First-principles data

Within PET-OMAD-S (machine-learned potential), rock-salt CaTe [Fm-3m] (-1% biaxial strain in the (111) plane) is found to have a cell volume per atom of 30.8 Å3/atom. In experiments on unstrained CaTe (Fm-3m), the volume is 31.93 Å³/atom (diffraction).

wurtzite BP [P63mc] was studied in AM05, where its hole effective mass (harmonic mean over directions) equals 0.361 m_e.

Within DFT (PBE), In2Sn [Fm-3m] is found to have a ΔEf of 0.05 eV per atom.

rock-salt BaSe [Fm-3m] was studied in vdW-DF-C09, where its hole effective mass (harmonic mean over directions) equals 0.446 m_e.

Within GLLB-SC, otavite (CdCO3) [R-3c] is found to have an average electron effective mass of 0.60 m_e.

HfZrCSi [P4/mmm] was studied in MACE-MPA-0 (machine-learned potential), where its lowest optical-branch frequency at the BZ center (negative for an imaginary mode) equals -63.59 cm⁻¹.

CrB-type CaSi [Cmcm] was studied in WC, where its density of states within about 0.2 eV of the Fermi energy equals 0.461 states/eV per atom and its average band velocity magnitude at EF equals 3.733 10⁵ m/s.

AlB2-type scandium diboride was studied in DFT (PBEsol), where its compression modulus equals 201 GPa. Measurements on it find a bulk modulus of 196 GPa (powder, high-pressure X-ray diffraction).